Calculated properties

- Ba2SnTiO6 in Fm-3m, neutral O vacancy, 40-atom cell, from the pure elements: PBEsol defect formation energy 4.09 eV
- NiPdTl12 in I4/mmm: vdW-DF3-opt2 density of states within about 0.4 eV of the Fermi level 0.510 states/eV per atom
- Ge<sub>3</sub>Si<sub>3</sub>N<sub>8</sub> in #174, neutral Si self-interstitial, periodic cell with 28 atoms: GW (G0W0 from r²SCAN) computed widest gap near the Fermi level 2.866 eV, computed gap between filled and empty levels 1.466 eV
- Cd<sub>7</sub>MgO<sub>8</sub> in #156, Cu at the Cd position (site 2 of 3), substitution level 1/21: HSE06 (remark: doubtful) computed widest gap near the Fermi level 1.281 eV, net spin moment of the cell 1 μB
- Zn<sub>2</sub>Cu<sub>2</sub>Ca<sub>3</sub>P<sub>4</sub> in #164: r²SCAN lattice constant a 4.014 Å, lattice constant c 14.68 Å [lab value: a = 4.034, c = 14.604 Å (diffraction)]
- ZnAuNi<sub>2</sub> in #59, (100)-oriented surface, slab thickness = 4.2 Å: GAM computed band gap 0.00 eV
- Al<sub>2</sub>MoTi<sub>3</sub> in #164, (11-20)-oriented surface, slab thickness = 8.9 Å: PBEsol computed band gap 0.00 eV
- InAg<sub>2</sub> in #189: r²SCAN+SOC (remark: doubtful: the k-mesh, or the interpolation on it, may be too coarse) density of states within about 0.4 eV of the Fermi level 0.285 states/eV per atom
- Al<sub>5</sub>P<sub>3</sub>As<sub>2</sub> in #5, (100)-oriented surface, slab thickness = 8.8 Å: r²SCAN ionization potential 5.37 eV
- barium zincate in #33, (110)-oriented surface, slab thickness = 9.6 Å: optB88-vdW computed smallest direct gap 1.319 eV
- Co<sub>4</sub>Fe in #87: BEEF-vdW computed band gap 0.00 eV
- ZnAgYLa in #216, Au at the Ag position, substitution level 1/8: r²SCAN+rVV10 density of states within about 0.4 eV of the Fermi level 0.881 states/eV per atom
- AlV<sub>3</sub>Zr<sub>2</sub> in #166, neutral Al vacancy defect, 24-atom supercell, referenced to the pure elements: PET-OMAD-S (machine-learned potential) defect formation energy 3.16 eV
- Mo<sub>2</sub>WGe<sub>4</sub>Si<sub>2</sub> in #42, (100)-oriented surface, slab thickness = 9.2 Å: PBEsol work function 4.40 eV
- Ir<sub>8</sub>W in #139: LDA computed band gap 0.00 eV
- V2W in Fd-3m, Mo substituting for V, 1 in 16: PBEsol substitution energy 0.52 eV